Calculated properties

When Sn5Te4 (space group I4/mmm) is calculated with DFT-PBEsol (remark: doubtful: it relaxed to a cell whose proportions differ from the given one's by over 8%; without LO-TO splitting), the highest-frequency Γ mode without LO–TO splitting is 120 cm⁻¹.
We ran DFT-r2SCAN on SbP5As6 (space group Cm) (remark: doubtful: it includes the strain energy of another functional's geometry) and found that its formation energy per atom is 0.08 eV per atom.
We ran SevenNet-0 (machine-learned potential) on CuAlO2 (space group P3m1) (remark: without LO-TO splitting) and found that its highest-frequency Γ mode without LO–TO splitting is 818 cm⁻¹. In the lab, CuAlO2 (delafossite 3R, R-3m) shows a highest zone-centre phonon of 773 cm⁻¹ (powder, 300 K, Raman spectroscopy).
We ran optB88-vdW on RbLiO (space group #194) and found that its minimum optical phonon frequency ω_min at the Γ point (imaginary modes negative) is 60.99 cm⁻¹.
We ran DFT-PBE on Cd2SeTe (space group #115) and found that its volume is 32.9 Å³/atom.
When pyrite-type RuS2 (space group Pa-3) is calculated with WC, the calculated smallest valence-to-conduction band gap at the same k-point is 0.917 eV. In experiments on it, the smallest direct gap is 1.85 eV.
We ran DFT-PBE on PbAl2TiO6 (space group #164) and found that its volume is 11.6 Å³/atom.
We ran GFN1-xTB (tight binding) on SiGe7 (space group #25) (-1% isotropic strain within the (100) plane) and found that its E_strain is 1.969 meV atom⁻¹ and its mean in-plane stress (negative in compression) is -1.299 GPa.
We ran DFT-PBEsol on Ba4GeBr4 (space group #215) and found that its crystallographic density Dx is 3.776 g/cm³, its average nearest-neighbor distance is 3.210 Å, its lattice constant a is 7.454 Å and its mean distance between the barium site and the 5 closest atoms is 3.238 Å.
When a free-standing 2D crystal of ScSbSeTe2 (both in-plane lattice constants changed by -1.2%) is calculated with DFT-PBEsol, the average nearest-neighbor distance is 2.856 Å, the height difference Δz between the highest and lowest atoms is 6.910 Å, the minimum first-shell coordination distance d_min of Se is 2.833 Å and the first-shell Se bond distance (max.) is 3.007 Å.
When NaCl-type scandium bismuthide (under uniaxial strain of +1% in the [111] direction) is calculated with RPBE, the volume is 28.5 Å³/atom.
We ran DFT-PBEsol on a sheet of PbTiBr6 (+3.2% uniaxial strain along a shortest lattice vector, other dimensions held) and found that its ionization potential (IP) is 6.73 eV.
We ran r2SCAN+rVV10 on arsenic(III) telluride (space group #12) (under uniaxial strain of +1.6% in the [100] direction) and found that its E_strain is 0.782 meV atom⁻¹ and its uniaxial normal stress (compression negative) is 0.513 GPa.
When GaAlSb2 (space group #156) is calculated with DFT-PBE, the lattice constant a is 4.389 Å, the lattice parameter c is 7.222 Å, the crystallographic density Dx is 4.690 g/cm³, the average nearest-neighbor distance is 2.691 Å, the minimum first-shell coordination distance d_min of Ga is 2.692 Å and the first-shell Ga bond distance (max.) is 2.700 Å.
We ran DFT-r2SCAN on Sc2O3 (space group R-3c) (at 4 GPa) and found that its calculated E_gap is 4.95 eV. Measurements on Sc2O3 (cubic, Ia-3) at ambient pressure find a band gap of 6.0 eV.
When CdSn5O6 (space group Cm) (+0.75% uniaxial strain along [100]) is calculated with PBE+D3(BJ), the first-shell O bond distance (max.) is 2.336 Å and the average strain perpendicular to the loading direction is -0.102 %.